First-principles data

Compound	Symmetry	Case	Method	Theoretical smallest direct gap [eV]	lab value
tetragonal Zn₄HgS₅ (zinc mercury sulfide)	I4̄m2	using the Cd₄HgS₅ cell parameters	PBE0	2.165	-
3R-MoSSe	R3m	-	LAK	1.821	-
PtS2	P63mc	-	GLLB-SC	1.340	-
rock-salt BaO	Fm3̄m	-	PBE+SOC	2.065	smallest direct gap 3.98 eV (NaCl type, single crystal, 2 K, direct gap at X point)
tetragonal KYSn₂O₆ (potassium yttrium tin oxide)	P4/mmm	-	HSE06@PBE	4.075	-
GeSSe	-	2D sheet	RPBE	0.762	-
monoclinic InGa₃O₆ (indium gallium oxide)	Cm	uniaxial ε_[010] = +2.25%, ε_⊥ = 0	HSE06@PBE	3.085	In0.5Ga1.5O3 (alloy, monoclinic beta-Ga2O3 type (dominant), C2/m): band gap 4.55 eV (film)
tetragonal BaPbZr₂O₆ (barium lead zirconium oxide)	P4/mmm	(001) in-plane biaxial strain of -1%	LDA	3.480	-
hexagonal MgS (magnesium sulfide)	P6₃mc	(112̄0)-plane biaxial strain: -2.25%, cell clamped out of plane	PBEsol	3.485	-
orthorhombic HfGeSi₂O₈	Immm	-	r²SCAN+rVV10	3.265	-
trigonal MgZnO₂ (magnesium zinc oxide)	P3m1	at 6 gigapascals	PBEsol+U	2.283	MgZnO2 (alloy, P63mc): band gap 4.5 eV (film)
orthorhombic GeSiO₄	Cmmm	(001) in-plane biaxial strain of +3%	PBE0@PBE	5.429	-
hexagonal La₂O₃	P3̄m1	(112̄0)-plane biaxial strain: -4.5%, cell clamped out of plane	HSE06	5.412	La2O3 (C-form, Ia-3): optical gap 5.6 eV (film, onset of strong absorption, UV absorption edge)
rhombohedral Al₂O₃ (aluminum oxide)	R3m	[0001] axis strained uniaxially by +1.2%	GLLB-SC	7.295	unstrained Al2O3 (α (sapphire), R-3c): band gap 8.8 eV
antiperovskite Li₃OBr	Pm3̄m	-	HSE06@PBE	5.998	-
InGaSSe	P-6m2	-0.75% biaxial strain in the (0001) plane	HSE06@PBE	1.462	-